When beta-gallium selenide is calculated with LAK (remark: doubtful: it includes the strain energy of another functional's geometry), the formation energy from the elements is -0.69 eV per atom. Experiment gives GaSe (phase not stated) a formation enthalpy of -0.7587 eV/atom (298 K).

We ran HSE06@PBE on an atomically thin sheet of rhombohedral gallium telluride (R3m) (number of layers: 4) and found that its calculated energy band gap is 0.87 eV. Measurements on GaTe (C2/m) find a band gap of 1.67 eV (nanostructure, 4 layers, room-temperature photoluminescence peak).

We ran DFT (PBE) on monoclinic barium disulfide (C2/c) and found that its lattice constant a is 9.324 angstrom, its unit cell dimension b is 4.823 angstrom and its cell parameter along the c axis is 9.099 angstrom. When BaS2 (C2/c) is measured, a = 9.299, b = 4.736, c = 8.993 Å (diffraction, on the paper's own axes).

We ran TPSS on an atomically thin sheet of monoclinic SnMg2Br6 (C2/m) (layer number N = 1) and found that its ionization potential (IP) is 6.37 eV.

When tetragonal Pd3Co2Fe5 (P4/mmm) is calculated with r2SCAN+rVV10, the calculated energy band gap is 0.00 eV.

We ran DFT-LDA on monoclinic ordered V2Mo0.5W0.5O8 (C2) and found that its m_h* (harmonic average over directions) is 1.859 m₀ and its V2WO8–V2MoO8 mixing energy (Cmm2 endmembers as reference) is 1.077 meV atom⁻¹.

We ran rev-vdW-DF2 on an atomically thin sheet of monoclinic Sn2ZrS6 (C2/m) (layer number N = 1) and found that its m_h* (harmonic average over directions) is 0.381 m₀.

When monoclinic Mo2NbWTa2C3N3 (Cm) is calculated with PET-OMat-S (machine-learned potential), the mean atomic volume is 10.6 Å³ per atom.

We ran HSE06@PBE on an atomically thin sheet of P-gold(I) bromide (number of layers: 4) and found that its E_vac − E_CBM is 3.25 eV.

We ran RPBE on tetragonal ordered Hf2Al0.75Ga0.25 (P422) and found that its calculated energy band gap is 0.00 eV.

We ran HSE03 on an atomically thin sheet of rhombohedral bismuth sulfide (R-3m) (number of layers: 2) and found that its calculated E_g (direct) is 1.146 eV. As measured, Bi2S3 (Pnma) has a smallest direct gap of 1.7 eV (electrodeposited film).

When InGa3Al4P6As2 (Pm) is calculated with PBE+D3, the effective mass of electrons is 0.30 m₀.

We ran optB86b-vdW on Li (Cmcm) and found that its calculated energy band gap is 0.00 eV. In the lab, Li (bcc, Im-3m) shows a band gap of 0 eV (a metal, no gap).

We ran DFT (PBEsol) on a neutral vacant O site (Va_O) in t-zirconia (24-atom supercell) and found that its largest displacement of a host atom is 0.086 angstrom.

When a P-on-C substitution (P_C) (site 1 of 3) in trigonal Ge2Si3C3Sn2 (P3m1) (1/9 substitution) is calculated with PET-OMAD-S (machine-learned potential), the ΔE_sub is -0.40 eV.

We ran vdW-DF on Au substituting for Ni in L12 PdNi3 (Pm-3m) (16.7% Au) and found that its DOS within ~0.4 eV of E_F is 1.480 states/eV per atom, its spin polarization near the Fermi level is -66.31 %, its total spin magnetic moment of the cell is 3.756 μB and its maximum atom-resolved spin moment is 0.738 μB.